Simulation summary

Q: What does r2SCAN give for monoclinic intermetallic Sc$_{2}$Mg$_{3}$Ga$_{3}$ (space group Pm, monoclinic)?
A: The spectral extent of optical hyperbolicity is 0.00 eV and the average interband ε₂ between 800 and 2500 nm is 37.

Task: estimate the r2SCAN result for tetragonal scandium vanadium ruthenium boride (Sc$_{2}$VRu$_{5}$B$_{2}$) (space group P4/mbm, tetragonal).
Answer: volume-normalized absorption cross section of a small nanosphere in water (400–700 nm) 9.0 μm²/μm³ and volume-normalized absorption cross section of a small nanosphere in water (700–1350 nm) 4.8 μm²/μm³

Task: estimate the r2SCAN result for monoclinic intermetallic SrMn$_{3}$Al$_{9}$ (space group C2/m, monoclinic).
Answer: modulus of rigidity 61.9 GPa, Young's modulus E 147 GPa, Poisson's ratio 0.19, D$_{calc}$ 3.81 g cm⁻³, bulk modulus 78.1 GPa and universal elastic anisotropy (A$_{U}$) 0.17

Q: What does r2SCAN give for orthorhombic strontium calcium iridium oxide (SrCa$_{2}$IrO$_{5}$) (space group Immm, orthorhombic)?
A: The hole effective mass along a is 0.18 m0 and the hole effective mass along the b axis is 4.1 m0.

Task: estimate the r2SCAN result for monoclinic potassium titanium oxide (K$_{6}$Ti$_{2}$O$_{7}$) (space group P2$_{1}$/c, monoclinic).
Answer: theoretical smallest valence-to-conduction band separation at the same k-point 4.12 eV

Q: What does r2SCAN give for monoclinic RbVO$_{2}$(SeO$_{4}$)·3H$_{2}$O (space group P2$_{1}$, monoclinic)?
A: The electron occupation of the 4p subshell per rubidium atom is 6.0, the rubidium 4p band centre (filled states only, valence band top at zero) is -7.63 eV, the electron occupation of the 3d subshell per vanadium atom is 2.9, the vanadium 3d band centre (filled states only, valence band top at zero) is -2.61 eV, the electron occupation of the 1s subshell per hydrogen atom is 0.4 and the hydrogen 1s band centre (filled states only, valence band top at zero) is -6.36 eV.

Q: What does r2SCAN give for Y3Mg9Pd2 (space group Immm)?
A: The orbital-resolved DOS at E$_{F}$ for Y 4d (eV⁻¹ per Y atom) is 1.85 and the orbital-resolved DOS at E$_{F}$ for Pd 4d (eV⁻¹ per Pd atom) is 0.17.

Task: estimate the r2SCAN+U result for tetragonal rubidium actinium molybdenum oxide (RbAcMo$_{2}$O$_{7}$) (space group P4/mmm, tetragonal).
Answer: splitting between the top valence band and the next same-spin band 0.00 eV

Q: What does r2SCAN+rVV10 give for tetragonal As$_{2}$PSn$_{4}$ (space group I$\bar{4}$2m, tetragonal)?
A: The electron occupation of the 4p subshell per arsenic atom is 3.5, the occupied As 4p band center relative to the Fermi level is -3.24 eV, the electron occupation of the 3p subshell per phosphorus atom is 3.7 and the occupied P 3p band center relative to the Fermi level is -3.32 eV.

Task: estimate the r2SCAN result for monoclinic cesium rubidium europium fluoride (Cs$_{2}$RbEuF$_{6}$) (space group P2$_{1}$/c, monoclinic).
Answer: avg. Bader charge (Cs) 0.92 e, avg. Bader charge (Rb) 0.90 e, avg. Bader charge (Eu) 2.25 e and avg. Bader charge (F) -0.83 e

Q: What does r2SCAN give for tetragonal barium platinum indium arsenide (Ba$_{2}$Pt$_{4}$InAs$_{3}$) (space group P$\bar{4}$m2, tetragonal)?
A: The electron occupation of the 5p subshell per barium atom is 6.0, the occupied Ba 5p band center relative to the Fermi level is -13.28 eV, the electron occupation of the 5d subshell per platinum atom is 9.1, the occupied Pt 5d band center relative to the Fermi level is -3.31 eV, the electron occupation of the 5s subshell per indium atom is 1.4 and the occupied In 5s band center relative to the Fermi level is -5.79 eV.

Q: What does GW (G₀W₀@r2SCAN) give for cubic lanthanum gold antimonide (La$_{3}$Au$_{3}$Sb$_{4}$) (space group I$\bar{4}$3d, cubic)?
A: The theoretical smallest valence-to-conduction band separation at the same k-point is 1.05 eV, the Z(VBM) is 0.77, the renormalisation factor Z at the conduction-band minimum is 0.77, the bandgap calculated with spin–orbit coupling (SOC) is 0.77 eV and the theoretical minimum vertical band gap in the presence of SOC is 0.93 eV.
As measured, La3Au3Sb4 (I-43d) has a smallest direct gap of 0.7 eV (polycrystal, optical reflectivity) and a band gap of 0.15 eV (polycrystal, optical reflectivity).